Simulation summary

AlSc7N8 [I4/mmm] by DFT-r2SCAN => volume 11.1 Å³ per atom
Zn6SeTe5 [P-4m2] by optB86b-vdW => mean electron effective mass 0.09 electron masses
InLaSe3 [Pnma] by r²SCAN+SOC => calculated band gap 1.19 eV
PdNbTi2 [Fm-3m] by DFT-r2SCAN => density of states within about 0.2 eV of the Fermi level 1.077 states/eV per atom, mean Fermi velocity 2.772 10⁵ m/s, Drude plasma energy (mean over directions) 4.540 eV, resistivity times mean free path, ρλ (mean over directions) 8.461 10⁻¹⁶ Ω m²
Cu3Au-type Pt3V, +2% uniaxial deformation along [111] by DFT-r2SCAN (remark: without LO-TO splitting) => highest zone-center phonon frequency 187 cm⁻¹
Ba2TlVO6 [Fm-3m] by DFT-r2SCAN => formation energy -2.45 eV per atom
CaCd5As4 [P-3m1] by DFT-HSE06 (remark: doubtful) => calculated band gap 0.20 eV
SrCa3Sb4N4 [Cm] by DFT-r2SCAN => formation energy -0.66 eV per atom
RuPdF6 [R-3], under biaxial strain of +0.5% in the (0001) plane by DFT-PBEsol (remark: doubtful: a reported test of magnetic order or of stability may not show what is said of it) => largest spin moment on one atom 1.052 μB
Cl [P21/c], at 3 GPa by HSE06+D3 => volume 24.2 Å³ per atom [measured: Cl (Cmce) at ambient pressure: volume = 27.89 Å³/atom (55 K, diffraction)]
Ta3MgC [Pm-3m] by DFT (LDA) => volume 15.6 Å³ per atom
CuZrMg [P4/nmm], fixed MgZrAg cell by DFT-r2SCAN => density of states within about 0.2 eV of the Fermi level 0.415 states/eV per atom, Drude plasma energy (mean over directions) 4.236 eV, Drude plasma energy (in the basal plane) 4.461 eV, Drude plasma energy (along c) 3.744 eV, resistivity times mean free path, ρλ (mean over directions) 16.73 10⁻¹⁶ Ω m², resistivity times mean free path, ρλ (in the basal plane) 15.49 10⁻¹⁶ Ω m²
Mg3Cu2In [P4/mmm], +1.5% biaxial strain in the (001) plane by DFT-HSE06 => calculated band gap 0.00 eV
AgLaTe [P4/nmm], -1.5% uniaxial deformation along [100] by DFT-r2SCAN => lattice constant c 8.996 Å, density 6.996 g/cm³, mean distance to the nearest neighbour 3.206 Å, shortest distance from La to its first shell of neighbours 3.238 Å, longest distance from La to its first shell of neighbours 3.352 Å, mean transverse strain 0.578 %
rutile SnO2 [P42/mnm], -0.8% uniaxial strain along [110] by LAK => volume 12.2 Å³ per atom [measured: unstrained SnO2 (P42/mnm): volume = 11.92 Å³/atom (diffraction)]
ScCo3B2 [P6/mmm] by r²SCAN+rVV10 => volume 10.0 Å³ per atom [measured: volume = 10.27 Å³/atom (diffraction)]
Sc2GeS [R-3m] by DFT-PBEsol => density of states within about 0.2 eV of the Fermi level 0.339 states/eV per atom, mean Fermi velocity 4.196 10⁵ m/s, shear modulus (Hill average) 41.82 GPa, Young's modulus (Hill average) 108.6 GPa, elastic constant C11 127.9 GPa, elastic constant C12 67.88 GPa
WNbCSn [P-6m2] by MS-B86bl => volume 15.2 Å³ per atom
B2 CoGa [Pm-3m] by PBEsol+DMFT => largest lasting moment of a d shell in the paramagnet 0.211 μB, largest instantaneous moment of a d shell 1.370 μB, mass enhancement of the quasiparticles 1.484
Au2ScYGe2 [P3m1] by DFT-PBEsol => lowest optical phonon at the zone centre (negative if imaginary) 70.64 cm⁻¹
SnHf2S3Se3 [P3m1], under biaxial strain of +3% in the (0001) plane by rVV10 => calculated smallest direct gap 0.760 eV
hcp In [P6_3/mmc] by DFT-PBEsol => elastic Debye temperature 74.30 K [measured: In (I4/mmm): Debye temperature = 108 K (compiled low-temperature limit)]
Cs2HfCl4Br2 [C2/m] by r²SCAN+D3(BJ) (remark: without LO-TO splitting) => highest zone-center phonon frequency 311 cm⁻¹
LiHgSBr [P3m1] by DFT (LDA) (remark: without LO-TO splitting) => highest zone-center phonon frequency 364 cm⁻¹